Calculated properties

TaCo2Ge2 (space group Pbcm, No. 57) / PBE / volume: 13.5 Å^3/atom
aluminum phosphate (AlPO4) (space group P21, No. 4) / LDA / volume: 13.4 Å^3/atom [expt.: AlPO4 (P3121): volume = 12.86 Å³/atom (diffraction)]
Sn2Ge2Se3Te (space group Pm, No. 6) / rev-vdW-DF2 / volume: 27.0 Å^3/atom
SnHg2Se2Te (space group P3m1, No. 156), at 1.5 gigapascals / vdW-DF2 / volume: 28.8 Å^3/atom
AlGaAs2 (space group P3m1, No. 156) / PBE / volume: 23.8 Å^3/atom
Mn4CrO8 (space group C2/m) / PBE+U / volume: 12.2 Å^3/atom
ZnGeN2 (space group P-6m2), at 8 GPa / LDA / volume: 11.5 Å^3/atom [expt.: ZnGeN2 (Pna21) at ambient pressure: volume = 11.40 Å³/atom (diffraction)]
MoWS2Se2 (space group Cm, No. 8) / PBE+D3(BJ) / volume: 18.6 Å^3/atom
CuK2P (space group Cmcm, No. 63) / PET-OMat-S (machine-learned potential) / volume: 26.7 Å^3/atom
zinc-blende aluminum phosphide, at 6 gigapascals / GFN1-xTB (tight binding) / volume: 20.0 Å^3/atom
stannite CFTS / PBE / volume: 20.1 Å^3/atom [expt.: volume = 19.91 Å³/atom (diffraction)]
Ti2Hf2CN3 (space group R-3m, No. 166) / PET-MAD-S 1.6 (machine-learned potential) / volume: 10.8 Å^3/atom
TaZrSi4 (space group P2, No. 3) / MACE-MPA-0 (machine-learned potential) / volume: 15.3 Å^3/atom
AlPS4 (space group I222), +1.6% biaxial strain in the (001) plane / rev-vdW-DF2 / volume: 24.4 Å^3/atom [expt.: unstrained AlPS4 (P222): volume = 23.99 Å³/atom (diffraction)]
WHfO5 (space group I4mm, No. 107), at 3 gigapascals / PBE (remark: doubtful) / volume: 19.2 Å^3/atom
Ni12Co4La7 (space group I-42m, No. 121) / PBE / volume: 16.8 Å^3/atom
Cr3WO12 (space group Pm, No. 6) / rVV10 / volume: 12.2 Å^3/atom
TiNbSiGe (space group Pmmm, No. 47), at 10 gigapascals / PBEsol / volume: 14.7 Å^3/atom
MgZnF4 (space group Cmmm), +0.8% uniaxial strain along [010] / PBE / volume: 12.0 Å^3/atom
InAg2Au (space group Fm-3m, No. 225) / PBE / volume: 19.0 Å^3/atom
SnHfS2Se2 (space group Pm, No. 6), at 1 gigapascals / rev-vdW-DF2 / volume: 24.0 Å^3/atom
lithium metagermanate (Li2GeO3) (space group Cmc21, No. 36), (010) biaxial strain, ε = -0.5% / rigid-ion Morse (force field) / volume: 10.9 Å^3/atom [expt.: unstrained Li2GeO3 (Cmc21): volume = 10.66 Å³/atom (diffraction)]
TlInCo4 (space group P-6m2, No. 187), at 2 gigapascals / CHGNet 0.3.0 (machine-learned potential) / volume: 14.5 Å^3/atom
Mo2SSe3 (space group P3m1), +1.5% biaxial strain in the (0001) plane / SevenNet-0+D3(BJ) (machine-learned potential) / volume: 19.7 Å^3/atom